First-principles data

We ran DD-r²SCANH with spin-orbit coupling on cesium silver fluoride (CsAgF$_{6}$) (R$\bar{3}$, rhombohedral) and found that its theoretical energy gap is 5.89 eV.
When NaGeNbO5 (Cc) is calculated with GW (G0W0 from r²SCAN), the theoretical energy gap is 5.42 eV.
When MoTeO$_{5}$ (P2$_{1}$, monoclinic) is calculated with HSE06, the theoretical energy gap is 3.36 eV.
When cesium copper fluoride (CsCuF$_{4}$) (C2/c, monoclinic) is calculated with HSE06, the theoretical energy gap is 3.28 eV.
We ran r2SCAN on Ca$_{2}$Au$_{2}$Bi intermetallic (Cmmm, orthorhombic) and found that its theoretical energy gap is 0.00 eV.
We ran DD-RSH-CAM on potassium hydride (Fm$\bar{3}$m, cubic) and found that its theoretical energy gap is 6.46 eV.
When niobium nitride (Nb$_{3}$N$_{4}$) (P6$_{3}$/m, hexagonal) is calculated with r2SCAN, the theoretical energy gap is 0.00 eV.
When AcPO$_{4}$ (P6$_{2}$22, hexagonal) is calculated with r2SCAN, the theoretical energy gap is 5.65 eV.
We ran r2SCAN on Y$_{3}$Ir$_{2}$ intermetallic (R$\bar{3}$, rhombohedral) and found that its theoretical energy gap is 0.00 eV. In experiments on Y3Ir2 (I4/mcm), the band gap is 0 eV (a metal, no gap).
When zinc aluminum zirconium nitride (ZnAl$_{3}$ZrN$_{5}$) (R3m, rhombohedral) is calculated with r²SCAN+rVV10, the theoretical energy gap is 1.88 eV.
When Pt$_{2}$SeBr$_{2}$ (I$\bar{4}$m2, tetragonal) is calculated with r2SCAN, the theoretical energy gap is 1.02 eV.
When strontium tin phosphide (SrSn$_{2}$P$_{2}$) (R$\bar{3}$m, rhombohedral) is calculated with vdW-DF3-opt2, the theoretical energy gap is 0.00 eV.
When Zn$_{3}$PoBr$_{4}$ (P1, triclinic) is calculated with DD-r²SCANH with spin-orbit coupling, the theoretical energy gap is 3.60 eV.
When cesium bismuth double molybdate (Pccm, orthorhombic) is calculated with G0W0 with spin-orbit coupling, the theoretical energy gap is 4.06 eV.
When NaTiON (Pmmn, orthorhombic) is calculated with HSE06, the theoretical energy gap is 2.05 eV.
When CsPbSF (Pmn2$_{1}$, orthorhombic) is calculated with HSE06, the theoretical energy gap is 2.30 eV.
When LiInTeCl$_{2}$ (Pmn2$_{1}$, orthorhombic) is calculated with r2SCAN, the theoretical energy gap is 2.49 eV.
We ran HSE06 on indium tin bromide (InSnBr$_{3}$) (Cmcm, orthorhombic) and found that its theoretical energy gap is 2.23 eV.
We ran HSE06 on chalcopyrite cadmium germanium diarsenide and found that its theoretical energy gap is 0.52 eV. Experiment gives CdGeAs2 (I-42d) a band gap of 0.57 eV.
When double perovskite Sr$_{2}$AlSbO$_{6}$ is calculated with an optimally tuned hybrid with spin-orbit coupling, the theoretical energy gap is 5.32 eV.
When zirconium tritelluride (P2$_{1}$/m, monoclinic) is calculated with r2SCAN, the theoretical energy gap is 0.00 eV. In the lab, it shows a band gap of 0 eV (monoclinic, a metal, no gap).
When potassium tantalum tungsten oxide (K$_{2}$Ta$_{2}$WO$_{9}$) (P3m1, trigonal) is calculated with an optimally tuned hybrid with spin-orbit coupling, the theoretical energy gap is 3.65 eV.
When lithium niobium sulfide (Li$_{3}$NbS$_{4}$) (Pm$\bar{3}$m, cubic) is calculated with HSE06, the theoretical energy gap is 0.00 eV.
When MgZnMo2O8 (C2/m) is calculated with HSE06, the theoretical energy gap is 5.03 eV.